Simulation summary

Q: What does r²SCAN give for SrAgAuGe in Imm2?
A: The calculated Eg is 0.00 eV.

Q: What does r²SCAN give for Tm3ScV4Ge4 in P4mm?
A: The formation energy is -0.70 eV/atom.

Task: estimate the r²SCAN+rVV10 result for DyAl2PBr6 in P3.
Answer: mean atomic volume 28.8 Å^3/atom

Q: What does HSE give for AlBO3 in C2/c?
A: The calculated Eg is 8.33 eV.

Task: estimate the r²SCAN+U result for LaNiInRuO6 in P21.
Answer: total magnetic moment per atom 0.00 μ_B/atom

Q: What does r²SCAN give for the (1 0 3) facet of CeMgScN3 in Imm2?
A: The surface energy γ is 0.86 J/m2.

Task: estimate the r²SCAN+rVV10 result for La2GeTe4 in Cc.
Answer: total magnetic moment per atom 0.00 μ_B/atom

Task: estimate the r²SCAN result for W9Si in P4/mbm.
Answer: ρ 17.79 g/cm3, formation energy with respect to competing phases 125 meV per atom, cohesive energy of the solid 7.56 eV/atom and D(EF) 0.44 per eV per atom

Q: What does r²SCAN give for ScMo(BO3)2 in R-3?
A: The total magnetic moment per atom is 0.00 μ_B/atom.

Q: What does r²SCAN+rVV10 give for fluorite-type tin(IV) oxide?
A: The ρ is 7.75 g/cm3 and the cohesive energy of the solid is 4.75 eV/atom.
In experiments on SnO2 (P42/mnm), the cohesive energy is 4.76 eV per atom (heats of formation). In experiments on SnO2 (phase not stated), the density is 6950 kg/m³ (tetragonal).

Task: estimate the r²SCAN result for CoBe2 in I4/mmm.
Answer: total magnetic moment per atom 0.00 μ_B/atom

Task: estimate the r²SCAN result for NiCo3Te8 in P-3m1.
Answer: energy released in the reaction with solid sulfur 0.59 eV per S atom and weight gain in the first step of sulfur uptake 6.8 %

Task: estimate the r²SCAN+D4 result for the (331) surface of Li2CdGe in F-43m.
Answer: surface energy γ 0.77 J/m2

Task: estimate the HSE result for RbKS2 in P-62m.
Answer: calculated Eg 2.59 eV

Q: What does r²SCAN give for CsNiO2 in Cmce?
A: The shear modulus G is 14 GPa and the E-modulus is 37 GPa.

Task: estimate the PET-MAD, harmonic, on a structure that the potential relaxed and DFT didn't result for Pt4Ge5 in Pmn21.
Answer: MLIP-predicted lowest ω_opt(Γ) (< 0 if imaginary) 27 cm⁻¹, highest Γ-point phonon frequency without LO-TO splitting (machine-learning potential) 241 cm⁻¹, lowest phonon frequency at cell-doubling wavevectors from a machine-learning potential (negative if imaginary) 14 cm⁻¹, wavenumber of the largest imaginary mode from a machine-learned force field (written as negative, 0 if absent) 0 cm⁻¹, maximum phonon frequency (machine-learning potential) 241 cm⁻¹ and average phonon frequency from a machine-learning interatomic potential 138 cm⁻¹

Task: estimate the r²SCAN+rVV10 result for RuWO4N in C2/c.
Answer: calculated Eg 0.00 eV

Task: estimate the r²SCAN result for the (11-20) surface of Co2Rh in P63/mmc.
Answer: surface energy γ 2.42 J/m2

Q: What does r²SCAN+rVV10 give for Rh2Si2Se in P21?
A: The mean atomic volume is 15.7 Å^3/atom.

Q: What does r²SCAN give for Y5N4 in R-3m?
A: The mean atomic volume is 16.8 Å^3/atom.

Task: estimate the HSE result for manganese diselenide in Pnnm.
Answer: calculated Eg 0.43 eV

Q: What does r²SCAN give for Cu4MoO5 in P4/nmm?
A: The formation energy is -1.01 eV/atom.

Task: estimate the r²SCAN result for NbMnAs in Pnma.
Answer: total magnetic moment per atom 0.00 μ_B/atom

Task: estimate the r²SCAN+rVV10 result for the (1 1 2) facet of Ag2CuAsS4 in I-42m (remark: may be polar).
Answer: surface energy γ 0.47 J/m2

Q: What does r²SCAN+U give for V3BrF7 in P42/mmc?
A: The calculated Eg^dir is 0.27 eV.

Task: estimate the r²SCAN result for the (0 1 1) facet of TmB12C2 in Imma.
Answer: surface energy γ 2.32 J/m2

Q: What does r²SCAN+rVV10 give for TaPd2Se4 in P21/m?
A: The calculated Eg is 0.00 eV.

Task: estimate the r²SCAN+rVV10 result for KNaPdTe2 in Cmc21.
Answer: formation energy -0.85 eV/atom

Task: estimate the r²SCAN+U result for perovskite CaCrO3.
Answer: maximum atomic magnetic moment μ_max 1.63 μB, net magnetization 0.00 T and FM stabilisation energy against the most favourable competing order -27 meV per magnetic atom
In the lab, it shows an ordered moment of 1.38 μB (orthorhombic GdFeO3-type perovskite, powder, for Cr, 1.8 K, zero-field muon spin rotation).

Task: estimate the HSE06 fit to orders result for CoMn2WO6 in R3 (transition: Néel).
Answer: Weiss temperature θ from exchange constants fitted to HSE06 spin-configuration energies -201 K

Task: estimate the r²SCAN+rVV10 result for PtIn2GeS5 in P-1.
Answer: formation energy -0.65 eV/atom

Q: What does r²SCAN+rVV10 give for Mn2HfSe4 in C2/c?
A: The calculated Eg^dir is 1.01 eV.